DFT results

MgVI$_4$ (space group P2/m) / r2SCAN+D3(BJ) / V/N: 33 A^3/atom
CsRb$_2$CoO$_4$ (space group I$\bar{4}$m2) / DFT-r2SCAN / V/N: 21 A^3/atom
Ru$_4$RhNi (space group P3m1), pressure: 7.5 GPa / DFT-PBEsol / V/N: 13 A^3/atom
ordered Ba$_{0.5}$Sr$_{0.5}$CuSF (space group P4mm) / SevenNet-0 (machine-learned potential) / V/N: 18 A^3/atom
ordered Ca$_3$Mo$_{0.5}$W$_{0.5}$O$_6$ (space group R$\bar{3}$), uniaxially strained by +3% along [11$\bar{2}$0] / DFT-PBEsol / V/N: 14 A^3/atom
WP (space group I4$_1$/amd) / DFT-PBEsol / V/N: 15 A^3/atom; vs lab value: WP (Pnma): volume = 14.39 Å³/atom (diffraction)
In3Ga4BSb8 (space group P3m1), -1.2% uniaxial strain along [11-20] / PET-MAD-S 1.6 (machine-learned potential) / V/N: 30 A^3/atom
Mg$_6$MnAs$_2$ (space group P$\bar{6}$2m), P$\bar{6}$2m-type order, 50% pairs of dissimilar atoms / DFT-PBEsol / V/N: 20 A^3/atom
ordered In$_{0.25}$Al$_{0.75}$Sb$_{0.25}$As$_{0.75}$ (space group P3m1) / DFT-r2SCAN / V/N: 26 A^3/atom
ordered Mg$_{0.5}$Zn$_{0.5}$Se (space group Pmc2$_1$) / DFT-HSE06 / V/N: 25 A^3/atom
Ti3TaNb2GeSi2 (space group Amm2) / DFT-r2SCAN / V/N: 16 A^3/atom
Cu8Ge (space group I4/mmm) / SevenNet-0 (machine-learned potential) / V/N: 12 A^3/atom
Ta$_8$Ru$_3$Cd (space group P4/mmm) / DFT-r2SCAN / V/N: 17 A^3/atom
CoNi$_3$Si$_4$ (space group R3), +1% (11$\bar{2}$0) biaxial strain / DFT-r2SCAN / V/N: 11 A^3/atom
K2TeAt6 (space group I4/m) / DFT-r2SCAN / V/N: 46 A^3/atom
Zn7HgSe7Te (space group P3m1), -2% uniaxial strain along [0001] / Stillinger-Weber (force field) / V/N: 24 A^3/atom